First-principles data

- InPbTe [#166], at 6 GPa: DFT (LDA) (remark: doubtful: it relaxed to a cell whose proportions differ from the given one's by over 8%) average volume per atom 30.8 A^3/atom
- rock-salt InN [Fm-3m], on the lattice of HfN: DFT (LDA) polycrystalline Poisson's ratio ν (Hill average) 0.286, isotropic aggregate VP 7.294 km/s, polycrystalline shear wave velocity 3.994 km/s, ΘD (elastic) 592.9 K; vs measured: unstrained InN (P63mc): Debye temperature 674 K (300 K)
- Sr4Gd3Cu3 [#186]: PBE+U average volume per atom 32.8 A^3/atom
- Bi2S3 [R-3m]: DFT (LDA) theoretical band gap Eg 0.42 eV; vs measured: Bi2S3 (Pnma): band gap 1.28 eV
- fcc La [#225]: PET-OMat-S (machine-learned potential) average volume per atom 36.6 A^3/atom; vs measured: volume 37.13 Å³/atom (diffraction)
- PbCd2S3 [Cc], P1 order: MACE-MPA-0 (machine-learned potential) energy difference ΔE with respect to the Imm2 ordered configuration -1.223 meV per atom
- ordered InSe0.5S0.5 [#187], -1.6% biaxial strain in the (0001) plane: PBE+D3(BJ) lattice strain Δd/d0 of the (0001) planes 1.050 %
- In2Te3, 2D sheet, +1.5% biaxial strain in its plane: WC theoretical band gap Eg 0.00 eV
- ZrVSe4 [#7]: SevenNet-0 (machine-learned potential) average volume per atom 21.9 A^3/atom
- λ-Ta2O5 [Pbam], at 10 GPa: GLLB-SC theoretical band gap Eg 4.62 eV; vs measured: Ta2O5 (phase not stated) at ambient pressure: band gap 4.2 eV (300 K)
- ordered Cd0.5Zn0.5O [#8]: DFT-r2SCAN unit-cell parameter a 12.50 Å, b 3.395 Å, c-axis lattice parameter 8.183 Å, ρ 6.212 g cm⁻³, average nearest-neighbor distance 2.043 Å, lattice parameter β (conventional cell) 104.4 °
- Sn2GeSi3N8 [C2], -1.6% biaxial strain in the (001) plane: PET-OMat-S (machine-learned potential) strain energy per atom 7.691 meV per atom, mean in-plane stress σ∥ (positive = tensile) -6.645 GPa